Dy6FeTe2 (P-62m): theory against experiment

### Volume
| source | value | notes |
|---|---|---|
| r2SCAN+rVV10 | 26.19 Å³/atom | calculated |
| lab | 26.18 Å³/atom | diffraction |